Crystal; Space group; Case; Theory; Result; lab value
L12 AgAu3(111); -; slab thickness = 9.4 Å; EAM (force field); surface energy 0.9 J/m²; -
Cu2InLaO4(010); C2/m, monoclinic; slab thickness = 9.1 Å; SevenNet-l3i5 (machine-learned potential); surface energy 0.6 J/m²; -
BaBrPYb(11-20); R3m, rhombohedral; slab thickness = 6.7 Å; PET-OMat-S (machine-learned potential); surface energy 0.6 J/m²; -
CoPd; C2/m; (100) surface, 8.7 Å film; DFT-PBE; work function 4.9 eV; -
moncheite (PtTe2); -; -; DFT-PBE; "lattice constant a 4.086 Å; lattice constant c 5.371 Å; density 9.629 g/cm³; mean distance to the nearest neighbour 2.725 Å; shortest distance between two atoms 2.725 Å"; a = 4.026, c = 5.223 Å (trigonal 1T, single crystal, single-crystal X-ray diffraction), density = 9.8 g/cm³ (CdI2 type, single crystal, slightly Pt-deficient, trace S, hydrostatic weighing)
layered Li2MnO3; C2/m, monoclinic; -; DFT-HSE06; "calculated widest gap near the Fermi level 4.084 eV; calculated gap between filled and empty levels 4.084 eV; largest spin moment on one atom 2.873 μB"; optical gap = 2.03 eV (roughly, at an unstated temperature, from the optical absorption edge), ordered moment = 2.296 μB (single crystal, for Mn, 10 K, single-crystal neutron diffraction)
ZrTiCS; R3m; -; PET-MAD-S 1.6 (machine-learned potential); energy of formation -1.5 eV per atom; -
Ga3InN8Sc4; P2/m, monoclinic; -; DFT-PBEsol; energy of formation -1.0 eV per atom; -
In2STe2(010); Cm, monoclinic; slab thickness = 4.3 Å; r2SCAN+SOC; electron affinity 3.7 eV; -
K2NaAlF6; Fm-3m; (110) surface, 5.7 Å film; r2SCAN+D3(BJ)-ATM; ionization potential 7.8 eV; -
K3TaNb2O9; P4mm; neutral O vacancy (site 3 of 6), 30-atom cell; DFT-PBE; "mean outward shift of the defect site's first shell of neighbours 0.093 Å; largest shift of a host atom 0.105 Å"; -
Mg4S5Zn(100); C2/m, monoclinic; slab thickness = 5.3 Å; vdW-DF-cx; ionization potential 5.0 eV; -